Computed values

Q: What does r2SCAN give for F6 In1 Lu1 (space group No. 148)?
A: The cell volume per atom is 17 Å3/atom.

Task: estimate the HSE06 result for As4 Ba3 Cu1 Ta1 (space group No. 11).
Answer: cell volume per atom 31 Å3/atom

Q: What does r2SCAN give for Li2 Mg1 S4 Si1 (space group No. 121)?
A: The cell volume per atom is 20 Å3/atom.

Task: estimate the r2SCAN result for rock salt MgS.
Answer: cell volume per atom 18 Å3/atom
In the lab, it shows a volume of 17.61 Å³/atom (diffraction).

Task: estimate the PBE result for Cu2 Ga3 Ru1 (space group No. 65).
Answer: cell volume per atom 16 Å3/atom

Q: What does r2SCAN give for Se4 Zr3 (space group No. 65)?
A: The cell volume per atom is 22 Å3/atom.

Q: What does r2SCAN+D4 give for Cu1 I1 (space group No. 67)?
A: The cell volume per atom is 27 Å3/atom.
In experiments on Cu1 I1 (F-43m), the volume is 29.08 Å³/atom (diffraction).

Task: estimate the r2SCAN+rVV10 result for Ag3TeI (space group Pmn21).
Answer: cell volume per atom 28 Å3/atom

Q: What does r2SCAN give for Be3 Cu2 Pt1 (space group No. 166)?
A: The cell volume per atom is 11 Å3/atom.

Task: estimate the r2SCAN result for Hg1 Pb1 Tm1 (space group No. 189).
Answer: cell volume per atom 26 Å3/atom

Task: estimate the r2SCAN+D4 result for Bi1 Br4 Li3 Se1 (space group No. 160).
Answer: cell volume per atom 27 Å3/atom

Q: What does PBEsol give for Ba1 Ge1 Hg1 Ru1 (space group No. 129)?
A: The cell volume per atom is 26 Å3/atom.

Task: estimate the r2SCAN+rVV10 result for BaPb2 (space group P-3m1).
Answer: cell volume per atom 37 Å3/atom

Task: estimate the r2SCAN+rVV10 result for B2 F7 Na1 (space group No. 63).
Answer: cell volume per atom 14 Å3/atom

Q: What does r2SCAN give for B1 Ca1 H1 O3 (space group No. 4)?
A: The cell volume per atom is 11 Å3/atom.
As measured, B1 Ca1 H1 O3 (P21/c) has a volume of 10.61 Å³/atom (diffraction).

Task: estimate the rev-vdW-DF2 result for Bi2 Ge1 Te4 (space group No. 160).
Answer: cell volume per atom 33 Å3/atom
Experimentally, Bi2 Ge1 Te4 (R-3m) has a volume of 29.61 Å³/atom (diffraction).

Task: estimate the r2SCAN result for Ag1 La1 Li2 (space group No. 63).
Answer: cell volume per atom 24 Å3/atom

Q: What does PBEsol give for MgBC (space group P63/mmc)?
A: The cell volume per atom is 9 Å3/atom.

Q: What does r2SCAN give for SnGe2N4 (space group Fd-3m)?
A: The cell volume per atom is 11 Å3/atom.

Q: What does r2SCAN give for Be1 F4 Li1 Rb1 (space group No. 216)?
A: The cell volume per atom is 16 Å3/atom.

Q: What does r2SCAN give for O15 Te3 W2 (space group No. 13)?
A: The cell volume per atom is 12 Å3/atom.

Q: What does r2SCAN give for Ba1 Ge2 O7 Zn2 (space group No. 63)?
A: The cell volume per atom is 15 Å3/atom.

Q: What does r2SCAN+rVV10 give for B1 F5 Mg1 (space group No. 15)?
A: The cell volume per atom is 11 Å3/atom.

Q: What does r2SCAN+rVV10 give for Ca1 Ga1 Mg1 N1 (space group No. 59)?
A: The cell volume per atom is 18 Å3/atom.

Task: estimate the r2SCAN result for Re1 Ru1 Ta2 (space group No. 225).
Answer: cell volume per atom 16 Å3/atom

Q: What does r2SCAN give for Bi2 Mg1 Sr1 (space group No. 139)?
A: The cell volume per atom is 32 Å3/atom.

Q: What does r2SCAN+U give for MnPtI6 (space group P312)?
A: The cell volume per atom is 40 Å3/atom.

Task: estimate the PBE result for In2 Rh1 (space group No. 225).
Answer: cell volume per atom 22 Å3/atom

Task: estimate the r2SCAN+rVV10 result for Ga2 I4 Sr1 (space group No. 63).
Answer: cell volume per atom 36 Å3/atom

Task: estimate the r2SCAN result for ScMgRh2 (space group Fm-3m).
Answer: cell volume per atom 16 Å3/atom

Task: estimate the r2SCAN result for Ge2 O6 Te1 (space group No. 162).
Answer: cell volume per atom 11 Å3/atom

Task: estimate the PBEsol result for C3 Cs2 O9 Sr2 (space group No. 199).
Answer: cell volume per atom 16 Å3/atom